Computed values

According to r²SCAN+rVV10, Na3ScCl6 in P1 has a total magnetic moment per atom of 0.0 μB/atom.
At the r²SCANh level, CuAu-ordered AISe shows a total magnetic moment per atom of 0.0 μB/atom.
According to r²SCAN+rVV10, CsSc18Te21 in P-62m has a total magnetic moment per atom of 0.0 μB/atom.
At the r²SCAN+U level, LiSr8Cu3As7O32Cl in P1 shows a total magnetic moment per atom of 0.0 μB/atom.
At the DFT-r2SCAN level, Co3La4Si3 in Amm2 (remark: the magnetic order is undecided) shows a total magnetic moment per atom of 0.0 μB/atom.
At the DFT-r2SCAN level, Al7Co2Mn2 in C2/m shows a total magnetic moment per atom of 0.0 μB/atom.
According to DFT-r2SCAN, Cu5HgV2O12 in Pnn2 (remark: the magnetic order is undecided) has a total magnetic moment per atom of 0.0 μB/atom.
At the DFT-r2SCAN level, SnRuCo2Sc12Si2 in Immm (remark: the magnetic order is undecided) shows a total magnetic moment per atom of 0.0 μB/atom.
According to DFT-r2SCAN, Zr12Au4C9Bi6 in P-31m has a total magnetic moment per atom of 0.0 μB/atom.
According to r²SCAN+rVV10, IrAgS2 in R-3m has a total magnetic moment per atom of 0.0 μB/atom.
According to DFT-HSE06, La2W3O12 in P-421m has a total magnetic moment per atom of 0.0 μB/atom.
At the r²SCAN+U level, Ni15GdBa15LiO32 in P1 shows a total magnetic moment per atom of 0.0 μB/atom.
At the r²SCAN+rVV10 level, ScKSeS in R3m shows a total magnetic moment per atom of 0.0 μB/atom.
According to HSEsol, Ba12Zn12ZrTiS28 in I4/m has a total magnetic moment per atom of 0.0 μB/atom.
According to DFT-r2SCAN, V2CrO5 in Cmcm has a total magnetic moment per atom of 0.8 μB/atom.
According to DFT-r2SCAN, NiFeNb2Si2 in Pmc21 has a total magnetic moment per atom of 0.0 μB/atom.
According to DFT-r2SCAN, Al2GaAs3 in Cc has a total magnetic moment per atom of 0.0 μB/atom.
According to DFT-r2SCAN, V8Sc12C19 in R-3m has a total magnetic moment per atom of 0.0 μB/atom.
According to DFT-r2SCAN, In5Hf6Sc13Sr4C8O4 in I4/mmm has a total magnetic moment per atom of 0.0 μB/atom.
At the r²SCAN+rVV10 level, Sn5In2Ru8Ta3BaCs in Pmm2 (remark: the magnetic order is undecided) shows a total magnetic moment per atom of 0.0 μB/atom.
At the DFT-r2SCAN level, Hf3Sr4O10 in I4/mmm shows a total magnetic moment per atom of 0.0 μB/atom.
As measured, AlHfCo2 (Fm-3m) has a saturation moment per atom of 0.205 μB. According to DFT-r2SCAN, L21 AlHfCo2 has a total magnetic moment per atom of 0.0 μB/atom.
According to r²SCAN+rVV10, Sr3K2O4 in R-3m has a total magnetic moment per atom of 0.0 μB/atom.
At the DFT-r2SCAN level, Ga9Ge2SiBiAs5 in Cm shows a total magnetic moment per atom of 0.0 μB/atom.
According to DFT-r2SCAN, ZrCu2SiS5 in C2 has a total magnetic moment per atom of 0.0 μB/atom.
According to DFT-r2SCAN, In3P6N13 in R3m has a total magnetic moment per atom of 0.0 μB/atom.
At the r²SCAN+rVV10 level, Sr7Na2O8 in R-3m shows a total magnetic moment per atom of 0.0 μB/atom.
At the DFT-r2SCAN level, Pd17YSr6 in R3m shows a total magnetic moment per atom of 0.0 μB/atom.
According to DFT-r2SCAN, Zr3MgLi4N6 in R-3m has a total magnetic moment per atom of 0.0 μB/atom.
At the DFT-r2SCAN level, AlTlAs2S5 in P1 shows a total magnetic moment per atom of 0.0 μB/atom.
At the DFT-r2SCAN level, Cu2ZnSiS4 in Pmn21 shows a total magnetic moment per atom of 0.0 μB/atom.
According to r²SCAN+rVV10, Hf2SeS3 in P-3m1 has a total magnetic moment per atom of 0.0 μB/atom.